First-principles data

r²SCAN predicts that Bi<sub>2</sub>Al<sub>2</sub>Au<sub>5</sub>Co in P3m1 has a mass per unit volume of 11.96 g/cm³, an average nearest-neighbor distance of 2.629 angstrom, a cell parameter a of 4.272 angstrom, a c-axis lattice parameter of 13.31 angstrom and an avg. NN distance at the Al site (11 neighbors) of 3.144 angstrom. r²SCAN predicts that Sc4SiGeTe2 in P2/m has a mass per unit volume of 4.763 g/cm³, an average nearest-neighbor distance of 2.796 angstrom, a cell parameter a of 6.939 angstrom, a b of 4.007 angstrom, a c-axis lattice parameter of 7.106 angstrom and a β (conventional cell) of 109.0 deg. r²SCAN predicts that V12Ga2SiGe in Fm-3 has a mass per unit volume of 6.648 g/cm³, an average nearest-neighbor distance of 2.403 angstrom, a cell parameter a of 9.475 angstrom and an avg. NN distance at the Ga site (12 neighbors) of 2.660 angstrom. HSE predicts that MgNa<sub>2</sub>Br<sub>2</sub>Cl<sub>2</sub> in I4/mmm has a mass per unit volume of 2.708 g/cm³, an average nearest-neighbor distance of 2.633 angstrom, a cell parameter a of 4.893 angstrom, a c-axis lattice parameter of 15.41 angstrom and an avg. NN distance at the Na site (9 neighbors) of 3.325 angstrom. As measured, BaNb2O6 (phase not stated) has a density of 5.44 g/cm³. r²SCAN predicts that barium metaniobate in Pbcn has a mass per unit volume of 5.263 g/cm³, an average nearest-neighbor distance of 1.941 angstrom, a cell parameter a of 15.95 angstrom, a b of 6.229 angstrom, a c-axis lattice parameter of 5.326 angstrom and an avg. NN distance at the Ba site (6 neighbors) of 2.685 angstrom. r²SCAN gives AgCu<sub>2</sub>Sb in P4/mmm a mass per unit volume of 9.196 g/cm³, an average nearest-neighbor distance of 2.800 angstrom, a cell parameter a of 4.123 angstrom, a c-axis lattice parameter of 3.789 angstrom and an avg. NN distance at the Cu site (8 neighbors) of 2.800 angstrom. GGA-PBEsol predicts that MoTaV<sub>4</sub>Zr<sub>2</sub>Ge<sub>4</sub> in I4mm has a mass per unit volume of 8.549 g/cm³, an average nearest-neighbor distance of 2.585 angstrom, a cell parameter a of 5.097 angstrom, a c-axis lattice parameter of 14.26 angstrom and an avg. NN distance at the V site (8 neighbors) of 2.552 angstrom. r²SCAN gives AuAgMg<sub>2</sub>S<sub>4</sub> in Cmmm a mass per unit volume of 4.938 g/cm³, an average nearest-neighbor distance of 2.382 angstrom, a cell parameter a of 6.689 angstrom, a b of 13.30 angstrom, a c-axis lattice parameter of 3.641 angstrom and an avg. 1NN shell distance (S site) of 2.517 angstrom. Experiment gives CuFeS2 (P-4m2) a = 3.727, c = 5.194 Å (diffraction). Experiment gives CuFeS2 (chalcopyrite, I-42d) a density of 4.088 g/cm³. r²SCAN predicts that copper iron sulfide in P-4m2 (remark: doubtful) has a mass per unit volume of 4.681 g/cm³, an average nearest-neighbor distance of 2.167 angstrom, a cell parameter a of 3.616 angstrom, a c-axis lattice parameter of 4.978 angstrom and an avg. NN distance at the Fe site (4 neighbors) of 2.137 angstrom. r²SCAN gives Re3Pt12Co in P4/mmm a mass per unit volume of 20.46 g/cm³, an average nearest-neighbor distance of 2.744 angstrom, a cell parameter a of 3.933 angstrom, a c-axis lattice parameter of 15.52 angstrom and an avg. NN distance at the Co site (12 neighbors) of 2.760 angstrom. GGA-PBEsol predicts that Sn<sub>2</sub>CdSe<sub>2</sub>Te in I4/mmm has a mass per unit volume of 6.615 g/cm³, an average nearest-neighbor distance of 2.958 angstrom, a cell parameter a of 4.196 angstrom, a c-axis lattice parameter of 18.12 angstrom and an avg. NN distance at the Cd site (6 neighbors) of 2.980 angstrom. GGA-PBEsol gives TaIrCoZn in F-43m a mass per unit volume of 14.96 g/cm³, an average nearest-neighbor distance of 2.618 angstrom, a cell parameter a of 6.045 angstrom and an avg. NN distance at the Ir site (8 neighbors) of 2.618 angstrom. r²SCAN gives ordered PbSe<sub>0.6</sub>Te<sub>0.4</sub> in R-3m a mass per unit volume of 8.048 g/cm³, an average nearest-neighbor distance of 3.132 angstrom, a cell parameter a of 4.469 angstrom, a c-axis lattice parameter of 54.68 angstrom and an avg. NN distance at the Pb site (6 neighbors) of 3.161 angstrom. GGA-PBEsol gives AlCuRh in Fmmm a mass per unit volume of 6.884 g/cm³, an average nearest-neighbor distance of 2.478 angstrom, a cell parameter a of 5.610 angstrom, a b of 7.914 angstrom, a c-axis lattice parameter of 8.408 angstrom and an avg. NN distance at the Cu site (9 neighbors) of 2.688 angstrom. r²SCAN predicts that As3InS6 in Cmc21 has a mass per unit volume of 3.426 g/cm³, an average nearest-neighbor distance of 2.289 angstrom, a cell parameter a of 10.74 angstrom, a b of 13.85 angstrom, a c-axis lattice parameter of 6.931 angstrom and an avg. NN distance at the As site (7 neighbors) of 2.949 angstrom. GGA-PBEsol predicts that CoBa<sub>2</sub>PO<sub>6</sub> in Fm-3m (alternating spin-up and spin-down (111) planes) has a mass per unit volume of 6.673 g/cm³ and an average nearest-neighbor distance of 1.986 angstrom.